Calculated properties

With HSE12, we obtain for TiInSi (Cmcm) a calculated band gap of 0.00 eV.

Calculations on BaSi (Imma) with GGA-PBEsol yield an average volume per atom of 27.6 Å^3/atom. As measured, BaSi (Cmcm) has a volume of 30.97 Å³/atom (diffraction).

With r²SCAN, we obtain for Ba2CN2O (R-3m) (on the lattice of Sr2CN2O) a calculated band gap of 2.85 eV.

Calculations on Lu$_2$Sc$_4$TaO$_{12}$ (P1) with HSE yield a formation enthalpy of -3.41 eV/atom.

With LDA, we obtain for GaTeH (P$\bar{1}$) a formation enthalpy of -0.24 eV/atom.

Calculations on InCl$_3$ (R$\bar{3}$) (at 3 GPa) with rev-vdW-DF2 yield an average volume per atom of 23.4 Å^3/atom.

Calculations on TiPtSi (P$\bar{6}$2m) with AM05 yield a calculated band gap of 0.00 eV.

Calculations on CsNaHgS2 (I-4m2) with mBJ yield a hole eff. mass (directional harmonic avg.) of 1.092 mₑ.

Calculations on SrBi$_2$O$_4$ (R$\bar{3}$m) with HSE06+D3(BJ) yield an average volume per atom of 18.7 Å^3/atom.

Calculations on CsCl-type YAu with PET-OMAD-S (machine-learned potential) yield a ν$_{VRH}$ of 0.329, a polycrystalline longitudinal elastic wave velocity v$_l$ of 3.563 km/s, a transverse sound velocity v$_t$ of the polycrystalline aggregate of 1.799 km/s and a Debye temperature (elastic) of 213.3 K.

Calculations on Ti$_2$NiAu (P4mm) (+2.4% biaxial strain in the (100) plane) with r²SCAN yield a min. optical phonon freq. at Γ (imag. as negative) of 115.4 cm-1.

Calculations on Ti6SeO5 (P-62m) with MACE-MPA-0 (machine-learned potential) yield a B$_0$ of 188 GPa.

Calculations on Zn$_3$CoN (P4/mmm) (+2% uniaxial strain along [001]) with HSE12s yield a net magnetic moment μ of 0.44 Bohr magnetons per atom.

Calculations on InGa2AlAs4 (R3m) with r²SCAN yield a min. optical phonon freq. at Γ (imag. as negative) of 43.98 cm-1.

Calculations on Mg4NbS3O2 (Cm) with MACE-MPA-0 (machine-learned potential) (remark: doubtful: the cell and its end members may not have kept one structure) yield a ΔE$_{mix}$ vs. I4/m Mg$_4$NbO$_5$ and I4/m Mg$_4$NbS$_5$ of 168.7 meV atom⁻¹.

With r²SCAN, we obtain for TaNb$_5$In$_2$ (I4/mmm) an average volume per atom of 18.8 Å^3/atom.

Calculations on Mn$_3$Si (Fm$\bar{3}$m) (-3.6% uniaxial strain along [001], other dimensions held) with HSE yield a calculated band gap of 0.00 eV. As measured, unstrained Mn3Si (Fm-3m) has a band gap of 0 eV (metallic, no gap).

Calculations on Ru$_2$InSn (P4/mmm) with HSE (remark: without LO-TO splitting) yield an ω$_{max}$(Γ) of 233 cm-1.

With BEEF-vdW, we obtain for TaV$_2$S$_5$Se (P3m1) (remark: doubtful: it relaxed to a cell whose proportions differ from the given one's by over 8%) an average volume per atom of 20.3 Å^3/atom.

With GGA-PBEsol, we obtain for Ta$_3$NbN$_4$ (P$\bar{6}$m2) a B$_0$ of 357 GPa.

Calculations on Ag2VPO6 (C2/m) (at 2 GPa) with DD-RSH-CAM+SOC yield a calculated band gap of 4.59 eV.

Calculations on CaSrF$_2$ (C2/m) with HSE yield a calculated band gap of 0.00 eV.

Calculations on Ti$_2$Ru$_3$AgAl$_2$ (P4/mmm) with PET-OMAD-S (machine-learned potential) yield a single-crystal elastic constant C44 of 84.22 GPa, a ν$_{VRH}$ of 0.276, a polycrystalline longitudinal elastic wave velocity v$_l$ of 6.024 km/s, a transverse sound velocity v$_t$ of the polycrystalline aggregate of 3.352 km/s and a Debye temperature (elastic) of 458.7 K.

With GGA-PBEsol, we obtain for CsRbLi$_4$AsP (Pmm2) a Voigt–Reuss–Hill shear modulus of 12.34 GPa, a Young's modulus (Voigt–Reuss–Hill average) of 30.96 GPa, a largest normal-mode wavenumber at the simulation cell's Brillouin-zone center of 455.0 cm-1, a ΔE$_{mix}$ vs. Pmm2 CsRbLi$_4$As$_2$ and Pmm2 CsRbLi$_4$P$_2$ of 1.889 meV atom⁻¹, a ν$_{VRH}$ of 0.254 and a polycrystalline longitudinal elastic wave velocity v$_l$ of 3.558 km/s.

With LDA, we obtain for AgF (P6$_3$/mmc) (+2.4% biaxial strain in the (0001) plane) (remark: doubtful: it relaxed to a cell whose proportions differ from the given one's by over 8%) a D(E) averaged from about 0.2 eV below to about 0.2 eV above E$_F$ of 0.351 states/eV per atom, a mean magnitude of the group velocity on the Fermi surface of 1.464 10⁵ m/s, a strain energy of 2.932 meV atom⁻¹ and a mean in-plane normal stress in the tension-positive convention of 1.743 GPa.

With r²SCAN, we obtain for chalcopyrite MgSiAs$_2$ a lattice parameter along the a axis of 5.911 Å, a unit-cell parameter c of 10.70 Å, a D$_{calc}$ of 3.593 g cm⁻³, a mean nearest-neighbor separation of 2.424 Å, a shortest As–neighbor distance in the first coordination shell of 2.360 Å and a maximum distance from As to its first-shell neighbors of 2.614 Å. In the lab, it shows a = 5.908, c = 10.6 Å.

With r²SCAN, we obtain for Li$_2$In (Cmcm) an average volume per atom of 18.6 Å^3/atom.

Calculations on TiPd7 (Fm-3m) with GGA-PBEsol (remark: without LO-TO splitting) yield an ω$_{max}$(Γ) of 243 cm-1.

With PET-OMAD-S (machine-learned potential), we obtain for BaLuIn$_2$ (P4/mmm) a formation enthalpy of -0.43 eV/atom.

With GFN1-xTB (tight binding), we obtain for SnSi$_2$Ge$_3$ (Cm) (-1% biaxial strain in the (001) plane) an average volume per atom of 24.2 Å^3/atom.

With r²SCAN, we obtain for Ag$_2$Bi$_2$O$_2$SSe (P4mm) (remark: doubtful: it includes the strain energy of another functional's geometry) a formation enthalpy of -0.74 eV/atom.

Calculations on CAsO$_3$ (R$\bar{3}$m) with LDA yield an average volume per atom of 10.7 Å^3/atom.